DFT results

Calculations on an Al dopant on a Zn site (next to 4 Ir and 6 Zn) in SrIr₅Zn₇ [C2] (1 in 14) with r2SCAN yield an average DOS within approximately ±0.4 eV of the Fermi level of 0.514 states/eV per atom.
Calculations on SrFe2OS2 [Pmmn] with PBEsol (remark: not the ground state) yield an average DOS within approximately ±0.4 eV of the Fermi level of 0.776 states/eV per atom, a spin polarization P close to the Fermi level of -0.41 %, a Voigt–Reuss–Hill shear modulus of 24.17 GPa, a polycrystalline Young's modulus (Hill) of 57.15 GPa, a highest spin magnetic moment among all atomic sites of 2.681 μ_B and a VRH Poisson's ratio of 0.182. Measurements on it find an ordered moment of 3.31 μB (for Fe, 10 K, neutron powder diffraction).
With HSE06, we obtain for CsF₂ [I4/mmm] an average DOS within approximately ±0.4 eV of the Fermi level of 0.453 states/eV per atom.
With r²SCAN+D3(BJ)-ATM+SOC, we obtain for Ga substituting for In in Zr6AgIn [Pm-3] (1 in 4) an average DOS within approximately ±0.4 eV of the Fermi level of 0.910 states/eV per atom.